DFT results

Experimentally, Ag2ZnSiS4 (Pc) has an optical gap of 3.28 eV (at an unstated temperature, by diffuse reflectance spectroscopy). At the DFT (LDA) level, stannite Ag₂ZnSiS₄ shows a calculated bandgap of 1.0 eV.
At the DD-r2SCANH level, Hg₃Mg₄Se₇ (R3, #146) shows a calculated bandgap of 2.2 eV.
According to WC, ordered Mg₀.₂₅Zn₀.₇₅S₀.₂₅Te₀.₇₅ (Pmm2, #25) has a calculated bandgap of 0.9 eV.
According to DFT-HSE06, NaIF₆ (R3̄, #148) (remark: doubtful: it relaxed to a cell whose proportions differ from the given one's by over 8%) has a calculated bandgap of 5.4 eV.
At the DFT-HSE06 level, AlB₂N₃ (Imm2, #44) (-1.5% [010] uniaxial strain, lateral dimensions fixed) shows a calculated bandgap of 4.5 eV.
At the M06-2X level, ordered PbS₀.₇₅Se₀.₂₅ (Pmmn, #59) shows a calculated bandgap of 3.7 eV.
According to MS-B86bl, VRh₃ (P6₃/mmc, #194) has a calculated bandgap of 0.0 eV.
At the DFT-HSE06 level, SrClI (P3m1, #156) shows a calculated bandgap of 5.2 eV.